Simulation summary

compound	symmetry	case	experiment	functional	remark	result
ordered W₀.₅Mo₀.₅N	No. 9	+1.5% biaxial strain in the (010) plane, other dimensions held	-	TPSS	-	mean density of states in a window of roughly ±0.4 eV centred on E_F 0.354 states/eV per atom
AuInCr4S8	F-43m	spins ferromagnetic	-	LDA	-	mean density of states in a window of roughly ±0.4 eV centred on E_F 0.154 states/eV per atom; spin polarisation of the electronic states near the Fermi level 28.71 %; largest local magnetic moment (spin contribution) 2.780 μ_B
MoAl₂	No. 141	at 6 GPa	-	PW91	doubtful: the average over energy may be far from the value at the Fermi level itself, and can even change the other way	mean density of states in a window of roughly ±0.4 eV centred on E_F 0.754 states/eV per atom
RuNi₇Si₄	No. 164	at 5 GPa	-	GGA-PBE	-	mean density of states in a window of roughly ±0.4 eV centred on E_F 0.531 states/eV per atom
Sn₈C₇Ge	No. 156	+0.8% biaxial strain in the (0001) plane	-	r²SCAN	-	mean density of states in a window of roughly ±0.4 eV centred on E_F 0.115 states/eV per atom
WVS3Se	P3m1	-	-	rVV10	-	mean density of states in a window of roughly ±0.4 eV centred on E_F 0.248 states/eV per atom; spin polarisation of the electronic states near the Fermi level -31.71 %; largest local magnetic moment (spin contribution) 0.749 μ_B
Ti3CN2	C2/m	-3% biaxial strain in the (001) plane, other dimensions held	-	GGA-PBEsol	-	mean density of states in a window of roughly ±0.4 eV centred on E_F 0.322 states/eV per atom; strain energy per atom 40.50 meV/atom; mean biaxial stress (tension positive) -24.07 GPa
ordered ReS₀.₇₅SeTe₀.₂₅	No. 8	-	-	r2SCAN+D3(BJ)	-	mean density of states in a window of roughly ±0.4 eV centred on E_F 0.280 states/eV per atom
CaLaAuSi₃	No. 38	-	-	PW91	doubtful	mean density of states in a window of roughly ±0.4 eV centred on E_F 0.407 states/eV per atom
Hf₃Ni₂Si₃	No. 63	+1.5% biaxial strain in the (001) plane	-	LDA	-	mean density of states in a window of roughly ±0.4 eV centred on E_F 0.475 states/eV per atom
ZrPtSe4	P-3m1	-	-	PBE+D3(BJ)	-	mean density of states in a window of roughly ±0.4 eV centred on E_F 0.183 states/eV per atom
TaCrN₂	No. 156	spins ferromagnetic	-	SCAN	-	mean density of states in a window of roughly ±0.4 eV centred on E_F 0.416 states/eV per atom; spin polarisation of the electronic states near the Fermi level 4.37 %; largest local magnetic moment (spin contribution) 1.873 μ_B
HfWCo2Si2	Pmc21	-	-	GGA-PBEsol	-	mean density of states in a window of roughly ±0.4 eV centred on E_F 0.530 states/eV per atom
Ti₃TaSi₈	No. 8	+3.6% uniaxial strain along [010]	-	AM05	-	mean density of states in a window of roughly ±0.4 eV centred on E_F 0.340 states/eV per atom
Pd3As	I-4	-2% biaxial strain in the (001) plane	-	GGA-PBEsol	-	mean density of states in a window of roughly ±0.4 eV centred on E_F 0.422 states/eV per atom; strain energy per atom 5.547 meV/atom; mean biaxial stress (tension positive) -3.042 GPa
Ga3Al3N4P2	Cm	-	-	GGA-PBEsol	doubtful	mean density of states in a window of roughly ±0.4 eV centred on E_F 0.035 states/eV per atom
NbW₃Se₈	No. 187	+2% biaxial strain in the (0001) plane	-	r2SCAN+rVV10	-	mean density of states in a window of roughly ±0.4 eV centred on E_F 0.216 states/eV per atom; strain energy per atom 11.69 meV/atom; mean biaxial stress (tension positive) 4.291 GPa
Si8CGe7	Amm2	-	-	r²SCAN	-	mean density of states in a window of roughly ±0.4 eV centred on E_F 0.048 states/eV per atom
SnSi2	P3m1	on the lattice of GeSi2	-	GGA-PBEsol	-	mean density of states in a window of roughly ±0.4 eV centred on E_F 0.108 states/eV per atom
Fe₃N₄	No. 227	-	-	GGA-PBE	-	mean density of states in a window of roughly ±0.4 eV centred on E_F 0.668 states/eV per atom; spin polarisation of the electronic states near the Fermi level -25.57 %; largest local magnetic moment (spin contribution) 1.453 μ_B
NbWV₂O₈	No. 35	spins ferromagnetic	-	LDA	-	mean density of states in a window of roughly ±0.4 eV centred on E_F 0.496 states/eV per atom; spin polarisation of the electronic states near the Fermi level 5.03 %; largest local magnetic moment (spin contribution) 0.925 μ_B
ordered TiNbSi₁.₂₅Ge₀.₇₅	No. 6	-	-	GGA-PBE	-	mean density of states in a window of roughly ±0.4 eV centred on E_F 0.547 states/eV per atom
Mg₅Co₉P₇	No. 174	+1% uniaxial strain along [0001]	-	GGA-PBEsol	-	mean density of states in a window of roughly ±0.4 eV centred on E_F 0.639 states/eV per atom; strain energy per atom 0.644 meV/atom; tension-positive uniaxial stress 1.709 GPa
V4AlC3 MAX phase	P63/mmc	+4.5% biaxial strain in the (0001) plane, other dimensions held	-	LAK	-	mean density of states in a window of roughly ±0.4 eV centred on E_F 0.535 states/eV per atom
Mo₃ReS₄Se₄	No. 156	at 2 GPa	-	LDA	-	mean density of states in a window of roughly ±0.4 eV centred on E_F 0.241 states/eV per atom; largest local magnetic moment (spin contribution) 0.001 μ_B
WAl₅	No. 182	+1.6% uniaxial strain along [0001], other dimensions held	-	r²SCAN	-	mean density of states in a window of roughly ±0.4 eV centred on E_F 0.173 states/eV per atom; strain energy per atom 3.708 meV/atom; tension-positive uniaxial stress 4.732 GPa
TiMoSSe₃	No. 156	-1% biaxial strain in the (0001) plane	-	PBE+D3(BJ)	-	mean density of states in a window of roughly ±0.4 eV centred on E_F 0.287 states/eV per atom; strain energy per atom 2.686 meV/atom; mean biaxial stress (tension positive) -1.998 GPa
W₂MoVS₈	No. 25	-	-	vdW-DF-C09	-	mean density of states in a window of roughly ±0.4 eV centred on E_F 0.239 states/eV per atom
spinel nickel chromite	No. 227	-1.5% uniaxial strain along [001]	unstrained NiCr2O4 (Fddd): ordered moment 1.83 μB (for Ni, 2 K, neutron powder diffraction)	LDA	-	mean density of states in a window of roughly ±0.4 eV centred on E_F 0.602 states/eV per atom; spin polarisation of the electronic states near the Fermi level 85.61 %; largest local magnetic moment (spin contribution) 2.537 μ_B
ordered Hf₀.₂₅Ti₀.₇₅Si	No. 11	P21/m order with 30% unlike pairs	-	GGA-PBE	-	mean density of states in a window of roughly ±0.4 eV centred on E_F 0.401 states/eV per atom
Ge3As4	P63	-	-	GGA-PBE	-	mean density of states in a window of roughly ±0.4 eV centred on E_F 0.146 states/eV per atom
TiTaNbC₃	No. 164	P-3m1 order with 0% unlike pairs	-	GGA-PBE	-	mean density of states in a window of roughly ±0.4 eV centred on E_F 0.315 states/eV per atom; energy per atom referenced to the P3̄m1-ordered phase with 33% unlike pairs 9.721 meV/atom